First-principles data

We ran HSE06 on As1 Cu1 Li1 Rb1 [P2<sub>1</sub>/m, No. 11] (under biaxial strain of +1% in the (001) plane) and found that its calculated smallest direct gap is 1.690 eV, its E<sub>strain</sub> is 0.732 meV per atom and its average in-plane normal stress (+ tensile, − compressive) is 0.451 GPa.
We ran HSE06 on NiAs-type MgTe [P6<sub>3</sub>/mmc, No. 194] (uniaxial strain ε = -1% along [1-100]) and found that its calculated smallest direct gap is 2.823 eV, its harmonic mean of the directional hole effective masses is 0.317 m₀, its E<sub>strain</sub> is 0.305 meV per atom and its uniaxial stress σ (positive in tension) is -0.644 GPa. When unstrained MgTe (F-43m) is measured, the band gap is 3.5 eV (quoted in the Experimental column of Table 1).